Calculated properties

[r2SCAN+rVV10] SnCu₂Cl₆ (No. 146), 2D sheet, 2 layers (remark: doubtful): CBM depth below vacuum = 4.83 eV
[HSE06] Pd2Ni6N, (111) film, about 8 Å thick (on the ordered crystal's own axes): work function φ = 5.13 eV
[r2SCAN] nickel monoselenide (No. 164), 2D sheet, 2 layers: work function φ = 4.84 eV
[PET-OMat-S (machine-learned potential)] ScMg₇ (No. 225), Hf_Sc center, 1 in 8: substitution energy = 0.74 eV
[PBEsol] Cd2SeS (Pmc21): average volume per atom = 26.5 A^3/atom
[HSE06] HgCdMgS₃ (No. 44), (0 1 0) facet, 8.2 Å film: surface energy σ = 0.39 J/m2
[LDA+SOC] B₂PAs (No. 122), (1 1 0) facet, 11.5 Å film: ionization energy = 5.52 eV
[r2SCAN+SOC] TaNbSn (I4mm): density of states within about 0.2 eV of the Fermi energy = 0.414 states/eV per atom, average electron speed at the Fermi level = 4.694 10⁵ m/s
[HSE06] Hf6RuIn2 (P-62m): density of states within about 0.4 eV of the Fermi energy = 0.748 states/eV per atom
[PBEsol] AlFeRuTa (No. 216), neutral Fe_Ta center, 32-atom cell, from the pure elements: formation energy = 1.74 eV
[PBEsol] SnCrO₄ (No. 119), (1 0 0) facet, 3.8 Å film: work function φ = 5.77 eV
[r2SCAN+rVV10] Sn₇Au₂Ni₄ (No. 12), (1 0 0) facet, 13.2 Å film: density of states within about 0.2 eV of the Fermi energy = 0.437 states/eV per atom
[HSE06] bismuth platinate (No. 227), Cr_Pt center, 1 in 8 (remark: doubtful: it includes the strain energy of another functional's geometry): substitution energy = -3.66 eV
[r2SCAN] Rh₃Zr₂Hf (No. 71): formation energy = -0.92 eV/atom
[r2SCAN] PbClBr (No. 62), (0 0 1) facet, 13.7 Å film: mean distance to the closest neighbouring atom = 2.856 Å, slab thickness between the outermost nuclei = 13.27 Å, min. internuclear distance = 2.714 Å
[r2SCAN] VWGeSi3 (Amm2), (010) surface, 6.8 Å film (remark: doubtful): work function φ = 4.23 eV
[PBEsol] Al₂Sc₆N (No. 225), Ga_Al center, 1 in 8: substitution energy = -0.38 eV
[PBEsol] Sn₂Ge₅ (No. 1), neutral Ge_Sn center (site 2 of 4), 28-atom cell: density of states within about 0.4 eV of the Fermi energy = 0.080 states/eV per atom
[PBEsol] MoNbN₂ (No. 51), neutral V_N center (next to 4 Mo and 2 Nb), 32-atom cell, from the pure elements: formation energy = 2.53 eV
[r2SCAN] InGa4Sb5 (Imm2) (remark: doubtful: the gap is so narrow that the bands may be inverted): hole effective mass mh* harmonically averaged over directions = 0.044 m_e
[PET-OMat-S+D3(BJ) (machine-learned potential)] stannite SnCdAg₂Se₄, Te_Se center, 1 in 20: substitution energy = 0.34 eV
[HSE06] n = 2 Ruddlesden–Popper Ti₂Sr₃O₇, Bi_Ti center, 1 in 8 (remark: doubtful: it includes the strain energy of another functional's geometry): substitution energy = 9.58 eV
[r2SCAN] CuNiCoSi (No. 216), neutral Ni_Cu center, 32-atom cell, from the pure elements: formation energy = -0.14 eV
[optPBE-vdW] Zr6FeSi2 (P31m), neutral Si vacancy, 27-atom cell, from the pure elements (remark: doubtful: it includes the strain energy of another functional's geometry): formation energy = 3.34 eV
[PBEsol] potassium calcium bromide (No. 148), (0001) facet, 14.3 Å film: surface energy σ = 0.11 J/m2
[r2SCAN] wurtzite zinc monoselenide: unit-cell edge length a = 4.000 Å, lattice parameter c = 6.570 Å [measured: a = 3.98, c = 6.53 Å (wurtzite)]
[PET-OMat-S (machine-learned potential)] iron monoboride (No. 63): average volume per atom = 8.0 A^3/atom [measured: FeB (Pnma): volume = 8.23 Å³/atom (300 K, diffraction)]
[WC] Co2Ni2IrAl5 (C2/m): density of states within about 0.4 eV of the Fermi energy = 0.486 states/eV per atom
[PBEsol] Zn₈Ti₃Zr (No. 156): density of states within about 0.4 eV of the Fermi energy = 0.716 states/eV per atom, spin polarisation of the electronic states near the Fermi level = -12.29 %, maximum atom-resolved spin moment = 1.095 Bohr magnetons
[r2SCAN] FeMnTa₂ (No. 123), (1 1 0) facet, 8.6 Å film: mean distance to the closest neighbouring atom = 2.591 Å, slab thickness between the outermost nuclei = 6.575 Å, min. internuclear distance = 2.539 Å
[vdW-DF3-opt2] SnLiSr (No. 187): computed E_gap = 0.00 eV
[r2SCAN+rVV10] Pd₂MgSr (No. 166), (112̄0) facet, 6.8 Å film: work function φ = 3.52 eV